DFT-PBEsol run on rock-salt cadmium(II) sulfide finished: cell parameter a = 5.409 Å, calculated density = 6.064 g cm⁻³, average nearest-neighbor distance = 2.704 Å [measured: a = 5.464 Å (powder); CdS (P63mc): density 4.82 g/cm³ (300 K)]
DFT-r2SCAN run on MoReS2Te2 (Imm2), +2.4% biaxial strain in the (001) plane finished: cell parameter a = 7.192 Å, unit-cell parameter b = 7.523 Å, unit cell dimension c = 9.972 Å, calculated density = 7.405 g cm⁻³, average nearest-neighbor distance = 2.499 Å, smallest first-neighbour distance of rhenium = 2.343 Å
PBE+D3(BJ) run on Sn2PtS4Se2 (P3m1) finished: cell parameter a = 3.696 Å, unit cell dimension c = 16.49 Å, calculated density = 6.119 g cm⁻³, average nearest-neighbor distance = 2.556 Å, smallest first-neighbour distance of tin = 2.584 Å, maximum first-shell bond length around tin = 2.682 Å
DFT-PBE run on In2PAs (P3m1) finished: cell parameter a = 4.287 Å, unit cell dimension c = 14.09 Å, calculated density = 4.969 g cm⁻³, average nearest-neighbor distance = 2.616 Å